First-principles data

trigonal IrPt (P-3m1), 3 + 3 superlattice
functional: PBEsol
density of electronic states g(E) within roughly 0.4 eV on either side of the Fermi level: 1.172 states/eV per atom
Drude ħω_p (rms average over x, y and z): 7.804 eV
Drude ħω_p (ab-plane component): 8.432 eV
Drude ħω_p (c-axis component): 6.362 eV
bulk resistivity × MFP, directional mean: 4.802 10⁻¹⁶ Ω m²
basal-plane ρλ: 4.082 10⁻¹⁶ Ω m²

orthorhombic GeSiTa₂ (Pmm2)
functional: PW91+SOC
density of electronic states g(E) within roughly 0.4 eV on either side of the Fermi level: 0.394 states/eV per atom

trigonal InScY (P3m1), 2 + 2 superlattice
functional: AM05
remark: doubtful
density of electronic states g(E) within roughly 0.4 eV on either side of the Fermi level: 1.119 states/eV per atom

orthorhombic MnP (Pnma)
functional: WC
density of electronic states g(E) within roughly 0.4 eV on either side of the Fermi level: 0.654 states/eV per atom
spin polarization near EF: -22.38 %
maximum site-projected spin moment: 1.321 Bohr magnetons
experimental value: ordered moment 1.29 μB (for Mn)

hexagonal Al₂CNTi₄ (P-6m2), 2 + 2 superlattice
functional: PBEsol
density of electronic states g(E) within roughly 0.4 eV on either side of the Fermi level: 0.441 states/eV per atom

LaZn2 (P6/mmm)
functional: r2SCAN+SOC
density of electronic states g(E) within roughly 0.4 eV on either side of the Fermi level: 0.913 states/eV per atom

hexagonal AuO₂Pb (P6₃/mmc)
functional: rev-vdW-DF2
density of electronic states g(E) within roughly 0.4 eV on either side of the Fermi level: 0.352 states/eV per atom

rhombohedral As₂Mo₂O (R-3m)
functional: BLYP
density of electronic states g(E) within roughly 0.4 eV on either side of the Fermi level: 0.903 states/eV per atom

Cr3Si-type Mo₃Pt
functional: SCAN
density of electronic states g(E) within roughly 0.4 eV on either side of the Fermi level: 1.011 states/eV per atom

monoclinic Ag₂InSn (P2/c), 4 + 4 superlattice
functional: PBEsol
density of electronic states g(E) within roughly 0.4 eV on either side of the Fermi level: 0.338 states/eV per atom

ZrAlFe4 (Pmma), 2 + 2 superlattice
functional: PBEsol
density of electronic states g(E) within roughly 0.4 eV on either side of the Fermi level: 0.868 states/eV per atom
spin polarization near EF: -4.16 %
maximum site-projected spin moment: 1.735 Bohr magnetons

orthorhombic Ga₆NbTa (Cmmm), 1 + 1 superlattice
functional: PBE
density of electronic states g(E) within roughly 0.4 eV on either side of the Fermi level: 0.234 states/eV per atom

orthorhombic CoFeNi₂Pt₄ (Pmmm), 2 + 2 superlattice
functional: LDA
density of electronic states g(E) within roughly 0.4 eV on either side of the Fermi level: 1.276 states/eV per atom
spin polarization near EF: -21.59 %
maximum site-projected spin moment: 2.828 Bohr magnetons

monoclinic N₂TiZr (C2/m)
functional: r2SCAN+rVV10
density of electronic states g(E) within roughly 0.4 eV on either side of the Fermi level: 0.394 states/eV per atom

monoclinic GeSi₇Ta₂W₂ (Pm), 2 + 2 superlattice
functional: PBE
density of electronic states g(E) within roughly 0.4 eV on either side of the Fermi level: 0.237 states/eV per atom

hexagonal N₃Ta₂V (P-6)
functional: r²SCAN
remark: doubtful
density of electronic states g(E) within roughly 0.4 eV on either side of the Fermi level: 0.189 states/eV per atom

hexagonal NiSn (P6₃/mmc)
functional: PBEsol
density of electronic states g(E) within roughly 0.4 eV on either side of the Fermi level: 0.505 states/eV per atom

Nb3Sb (Pm-3n)
functional: PW91
density of electronic states g(E) within roughly 0.4 eV on either side of the Fermi level: 0.612 states/eV per atom

fluorite-type CoSi₂
functional: PBEsol
density of electronic states g(E) within roughly 0.4 eV on either side of the Fermi level: 0.349 states/eV per atom

hexagonal HfN₂Zr (P-6m2)
functional: WC
density of electronic states g(E) within roughly 0.4 eV on either side of the Fermi level: 0.258 states/eV per atom

CoRuO3 (R3c)
functional: PBE
remark: not the ground state
density of electronic states g(E) within roughly 0.4 eV on either side of the Fermi level: 1.001 states/eV per atom
spin polarization near EF: -9.09 %

Al4N2PAs (Pm)
functional: PBEsol
density of electronic states g(E) within roughly 0.4 eV on either side of the Fermi level: 0.086 states/eV per atom

In4Al2PNSb4 (P-4m2), 1 + 1 superlattice
functional: PBE+SOC
density of electronic states g(E) within roughly 0.4 eV on either side of the Fermi level: 0.141 states/eV per atom

monoclinic Ag₂AuCuPd₂Sn₂ (Pm), 2 + 2 superlattice
functional: PBE
density of electronic states g(E) within roughly 0.4 eV on either side of the Fermi level: 0.356 states/eV per atom

tetragonal C₂SiTa (I-42d)
functional: r2SCAN+SOC
density of electronic states g(E) within roughly 0.4 eV on either side of the Fermi level: 0.436 states/eV per atom

hexagonal CNZr₂ (P-6m2), 2 + 2 superlattice
functional: PBEsol
density of electronic states g(E) within roughly 0.4 eV on either side of the Fermi level: 0.259 states/eV per atom

trigonal CoNiPt (P3m1)
functional: PBEsol
density of electronic states g(E) within roughly 0.4 eV on either side of the Fermi level: 1.175 states/eV per atom
spin polarization near EF: -63.68 %
maximum site-projected spin moment: 1.859 Bohr magnetons

trigonal Hg₂Nb₃Zr₃ (P321), 3 + 3 superlattice
functional: PBEsol
density of electronic states g(E) within roughly 0.4 eV on either side of the Fermi level: 1.018 states/eV per atom

tetragonal GeMoSi (I4mm)
functional: AM05
density of electronic states g(E) within roughly 0.4 eV on either side of the Fermi level: 0.196 states/eV per atom

NbWCN (Pmm2)
functional: r²SCAN
density of electronic states g(E) within roughly 0.4 eV on either side of the Fermi level: 0.132 states/eV per atom

hexagonal Au₂PdPt (P-6m2), 3 + 3 superlattice
functional: AM05
remark: doubtful
density of electronic states g(E) within roughly 0.4 eV on either side of the Fermi level: 0.615 states/eV per atom

trigonal AlAs₂Ga₂InN₂ (P3m1), 1 + 1 superlattice
functional: WC
density of electronic states g(E) within roughly 0.4 eV on either side of the Fermi level: 0.220 states/eV per atom